Calculated properties

crystal; space group; case; functional; remark; highest Γ-point phonon frequency [cm⁻¹]; expt.
hexagonal titanium ditelluride; P6_3/mmc; -; LDA; without LO-TO splitting; 282; -
Au2MgSiSe2Te2; C2; -; PBEsol; without LO-TO splitting; 390; -
trigonal MgScTa; P3m1; -; HSE06; without LO-TO splitting; 267; -
wurtzite InP; P63mc; -2.4% uniaxial strain along [11-20], other dimensions held; r2SCAN; without LO-TO splitting; 341; unstrained InP (zinc blende (B3), F-43m): highest zone-centre phonon 306.9 cm⁻¹ (confocal micro-Raman)
CuMnSb; P4/nmm; -; MACE-MPA-0 (machine-learned potential); without LO-TO splitting; 217; -
monoclinic YTeH; C2/m; -; rVV10; without LO-TO splitting; 4244; -
hexagonal Zr2N2Se; P6_3/mmc; at a pressure of 12 GPa; SevenNet-0 (machine-learned potential); without LO-TO splitting; 525; -
orthorhombic aluminum tetraoxycarbide; Cmc2_1; uniaxially strained by +0.75% along [001]; HSE06; without LO-TO splitting; 918; -
tetragonal Na2CdSiSe4; I-42m; -; r2SCAN+D3(BJ); without LO-TO splitting; 409; -
trigonal TlCu3O2; P-3m1; -; MACE-MPA-0 (machine-learned potential); without LO-TO splitting; 556; -
orthorhombic ScSn2TaO6; Amm2; -; PBEsol; without LO-TO splitting; 739; -
trigonal Be6S5O; P31m; (0001) plane strained biaxially by +1.6%, remaining dimensions unchanged; r2SCAN+D3(BJ); without LO-TO splitting; 664; -
monoclinic ordered GeS0.2Se0.8; C2/m; -; PET-MAD-S 1.6 (machine-learned potential); without LO-TO splitting; 186; -
Cs2PbCl4Br2; I4/mmm; on the lattice of Cs2GeCl4Br2; PET-MAD-S 1.6 (machine-learned potential); without LO-TO splitting; 259; -
monoclinic ordered Si0.5Ge0.125Sn0.375; P2; +2.4% axial strain along [001] at fixed cross-section; PBEsol; without LO-TO splitting; 402; -
Tl2Ga2S3Te; P3m1; at 1 GPa; rVV10; without LO-TO splitting; 258; -